Simulation summary

Within HSE06 hybrid DFT, orthorhombic HfLa₂Se₅ [#62] is found to have a calculated band gap of 1.44 eV. MoSi2-type PdTi₂ was studied in r2SCAN meta-GGA, where its calculated band gap equals 0.00 eV. tetragonal In₄GeBi₂Te [#121] was studied in HSE06 hybrid DFT, where its calculated band gap equals 0.00 eV. Within r2SCAN meta-GGA, orthorhombic Bi₂SeS₂ [#62] (spin polarisation off) is found to have a calculated band gap of 1.52 eV. columbite-type cadmium metaniobate was studied in r²SCAN+rVV10, where its calculated band gap equals 4.08 eV. Within r²SCAN+rVV10, hexagonal rubidium magnesium trifluoride is found to have a calculated band gap of 8.05 eV. cubic RuGe₆₃ [#215] was studied in HSE06 hybrid DFT, where its calculated band gap equals 0.79 eV. Within HSE06 hybrid DFT, α-stannous sulfide is found to have a calculated band gap of 1.11 eV. In the lab, SnS (Pnma) shows a band gap of 1.1 eV (orthorhombic, approximate). Within G0W0 with spin-orbit coupling, orthorhombic ZnNa₂I₄ [#62] is found to have a calculated band gap of 5.19 eV. Within r²SCAN+rVV10, zinc-blende indium mononitride (spin polarisation off) is found to have a calculated band gap of 0.00 eV. In the lab, InN (zincblende, F-43m) shows a band gap of 0.61 eV (direct). rhombohedral ThSrN₂ [#166] was studied in HSE06 hybrid DFT, where its calculated band gap equals 1.90 eV. Within r²SCAN+rVV10, tetragonal ordered ZrGe₀.₅Si₀.₅Te [#115] is found to have a calculated band gap of 0.00 eV. Sr4Sn4O11 [P1] was studied in HSE06 hybrid DFT, where its calculated band gap equals 1.99 eV. Within r²SCAN+U, tetragonal Au₂SrO₄ [#88] is found to have a calculated band gap of 1.95 eV. Within HSE06 hybrid DFT, rhombohedral SrTiO₃ (strontium titanium trioxide) [#160] is found to have a calculated band gap of 3.57 eV. Experimentally, SrTiO3 (perovskite, Pm-3m) has a band gap of 3.3 eV. Cu2MgSiSe4 [Pmn21] was studied in r²SCAN+rVV10, where its calculated band gap equals 1.36 eV. Sr3MgTa2O9 [P-3m1] was studied in HSE06 hybrid DFT, where its calculated band gap equals 4.87 eV. monoclinic Mg₂Si₅N₈ [#9] was studied in HSE06 hybrid DFT, where its calculated band gap equals 4.69 eV. NiSi3P4 [I-42m] was studied in HSE06 hybrid DFT, where its calculated band gap equals 0.91 eV. tetragonal SmSF [#129] was studied in GW (G0W0 from r²SCAN) (remark: 4f levels left out), where its calculated band gap equals 2.88 eV. In experiments on it, the band gap is 2.53 eV (optical absorption edge). monoclinic Hf₂₄BAs₄₈ [#6] (spin polarisation off) was studied in r2SCAN meta-GGA, where its calculated band gap equals 0.00 eV. Within HSE06 hybrid DFT, cubic InBa₄I₃ [#221] is found to have a calculated band gap of 0.00 eV. EuIr4In2Ge4 [I-42m] was studied in r2SCAN meta-GGA, where its calculated band gap equals 0.09 eV. In experiments on it, the band gap is 0.26 eV (optical). Within HSE06 hybrid DFT, orthorhombic Cu₂BaSe₃ [#63] is found to have a calculated band gap of 0.45 eV. trigonal SnInSrH [#156] was studied in HSE06 hybrid DFT, where its calculated band gap equals 0.78 eV. Within HSE06 hybrid DFT, tetragonal ZrCrSr₂O₆ [#87] is found to have a calculated band gap of 2.15 eV. pyrochlore LHO was studied in PBE0, where its calculated band gap equals 6.69 eV. When La2Hf2O7 (Fd-3m) is measured, the band gap is 5.6 eV (film, photoconductivity). Within HSE06 hybrid DFT, orthorhombic BiTbCl₆ [#38] (remark: 4f levels left out) is found to have a calculated band gap of 4.04 eV. rhombohedral Sc₁₅Bi₁₆LaO₄₈ [#146] was studied in r²SCANh, where its calculated band gap equals 4.07 eV. Within r2SCAN meta-GGA, monoclinic SnSc₂O₅ [#15] is found to have a calculated band gap of 3.24 eV. Within HSE06 hybrid DFT, monoclinic BaP₂ [#14] is found to have a calculated band gap of 1.15 eV. Within HSE06 hybrid DFT, MgZr(BO3)2 [R-3] is found to have a calculated band gap of 6.08 eV.